DFT results

According to DFT (r2SCAN), Li$_{6}$Hg$_{2}$S$_{5}$ [Fmm2] has a V/N of 21.3 A^3/atom.
According to DFT (r2SCAN), RbB$_{6}$H [Pm$\bar{3}$m] has a V/N of 10.4 A^3/atom.
According to DFT (PBE), Tl2AgI3 [R-3] has a V/N of 37.5 A^3/atom. In the lab, it shows a volume of 34.87 Å³/atom (diffraction).
At the DFT (PBE) level, Ti2SbTe2 [R-3m] shows a V/N of 26.0 A^3/atom.
At the DFT (r2SCAN) level, Li$_{3}$MnRhO$_{5}$ [C2/m] shows a V/N of 8.7 A^3/atom.
At the DFT (r2SCAN) level, NiCuZn$_{3}$Sb$_{3}$ [P3m1] shows a V/N of 18.9 A^3/atom.
At the DFT (r2SCAN) level, LiIn$_{2}$SbO$_{6}$ [P2$_{1}$] shows a V/N of 11.9 A^3/atom.
At the r2SCAN+rVV10 level, Ta$_{3}$MoSiP$_{3}$ [Pmm2] shows a V/N of 15.5 A^3/atom.
At the DFT (r2SCAN) level, antipovite (Cu$_{5}$O$_{2}$(PO$_{4}$)$_{2}$) shows a V/N of 11.4 A^3/atom. As measured, it has a volume of 11.35 Å³/atom (diffraction).
According to DFT (r2SCAN), SbBO$_{3}$ [P2$_{1}$/c] has a V/N of 13.8 A^3/atom.
At the DFT (r2SCAN) level, MnFeCoAs [I4$_{1}$/amd] shows a V/N of 13.7 A^3/atom.
According to DFT (PBEsol), CaCu$_{2}$ [Imma] has a V/N of 17.7 A^3/atom.